Computed values

formula & space group & case & observed & functional & remark & result \\
\hline
NbCoPb & F4̄3m, #216 & - & - & PBEsol & - & arithmetic mean of the Voigt and Reuss shear moduli 66.71 GPa; polycrystalline Young's modulus (Hill) 175.7 GPa; c11 289.0 GPa; c12 95.31 GPa; c44 51.78 GPa; Poisson's ratio (Hill) 0.317 \\
ordered CsYS₁.₅Te₀.₅(112̄0) surface & P3m1, #156 & 4.1-Å-thick slab & - & HSE06 & - & EA 1.90 eV \\
TaCo2P2 & P-3m1 & Te substituting for P, 1 in 12 & - & r2SCAN+SOC & doubtful: it includes the strain energy of another functional's geometry & substitution energy 3.33 eV \\
TaRu₃(0001) surface & R3̄m, #166 & 15.4-Å-thick slab & - & r2SCAN & - & work function φ 4.59 eV \\
Mn₂CoO₆ & C2/m, #12 & ultrathin sheet, 1L & - & HSE06+D3(BJ) & not the ground state & calculated bandgap 2.92 eV \\
SrCa2P2 & P-3m1 & - & - & r2SCAN & - & a-axis lattice constant 4.706 Å; unit-cell parameter c 7.493 Å; ρ 2.655 g cm⁻³; mean NN distance 2.924 Å; average bond length from Sr to its 6 closest atoms 3.280 Å \\
Pt8PdAl2 & P-1 & neutral Al vacancy, 33-atom cell & - & HSEsol & - & N(E) within ~0.4 eV of E_F 0.540 states/eV per atom \\
Mo₂NiAl₉ & P1, #1 & neutral aluminum vacancy (site 1 of 5), relative to the pure elements, supercell of 36 atoms & - & PET-OMAD-S (machine-learned potential) & - & formation energy E_f 1.39 eV \\
Ti₄CrGe₃(101) surface & I4/mcm, #140 & 6.6-Å-thick slab & - & PBEsol & doubtful & work function φ 3.93 eV \\
Ni2ZrGe2 & I4/mmm & - & - & PBEsol & - & N(E) within ~0.4 eV of E_F 0.658 states/eV per atom \\
ordered Mg₀.₅Cd₀.₅S₀.₅Se₀.₅(010) surface & Pm, #6 & 10.4-Å-thick slab & - & HSE12 & - & EA 3.49 eV \\
Mg₅Pt₆In(001) surface & Immm, #71 & 6.3-Å-thick slab & - & optPBE-vdW & - & calculated bandgap 0.00 eV \\
Cu2CrS4 & I-42m & sheet, 2 layers & - & rVV10 & - & calculated bandgap 0.29 eV \\
HfNi₂Si₂ & I4/mmm, #139 & aluminum replacing nickel, 1 in every 10 substituted & - & PET-OMat-S (machine-learned potential) & - & substitution energy 0.91 eV \\
Hf2NiAsP & P63/mmc & Pt substituting for Ni, 1 in 6 & - & PBEsol & - & substitution energy 0.51 eV \\
CeY3S6 & P21/m & - & - & HSE06 & doubtful & calculated bandgap 1.57 eV \\
FeGaGe & Fddd, #70 & - & - & PET-OMat-S (machine-learned potential) & - & atomic volume 14.5 Å^3/atom \\
Ba₃Hf₂MnO₉ & P3̄m1, #164 & neutral oxygen vacancy (next to 1 Hf and 1 Mn), calculated in a cell of 30 atoms & - & HSE06 & - & mean radial shift ⟨Δr⟩ of the defect's first neighbours (negative if inward) 0.189 Å; maximum displacement of a host atom from its unrelaxed position 0.270 Å \\
SrRh₂O₆ & P3̄1m, #162 & - & - & TPSS & - & N(E) within ~0.4 eV of E_F 0.717 states/eV per atom; spin polarisation in the vicinity of the Fermi level 1.30 %; maximum local spin moment 0.626 μ_B \\
Si2GeSn & I212121 & - & - & r2SCAN & - & a-axis lattice constant 5.757 Å; lattice parameter b 5.758 Å; unit-cell parameter c 11.62 Å \\
VPO5 & P4/nmm & - & VPO5 (Pnma): volume = 11.87 Å³/atom (diffraction) & HSE06+D3 & - & atomic volume 11.8 Å^3/atom \\
Ru₃ZnSi₂(101) surface & P4/mmm, #123 & 11.1-Å-thick slab & - & vdW-DF-C09 & - & calculated bandgap 0.00 eV \\
LiSn₇Se₈ & Fmmm, #69 & near configuration & - & HSE06 & - & calculated electronic gap between occupied and empty levels 0.000 eV \\
Pt₂AgIrCu₄Al₁₂ & Cm, #8 & - & - & SevenNet-l3i5 (machine-learned potential) & - & arithmetic mean of the Voigt and Reuss shear moduli 25.90 GPa; polycrystalline Young's modulus (Hill) 72.15 GPa; highest zone-center phonon frequency of the computed cell 370.7 1/cm; enthalpy of mixing ΔH_mix from the P3m1 end members PtAgCu₂Al₆ and PtIrCu₂Al₆ -5.655 meV/atom; Poisson's ratio (Hill) 0.393; polycrystalline longitudinal elastic wave velocity v_l 4.695 km s⁻¹ \\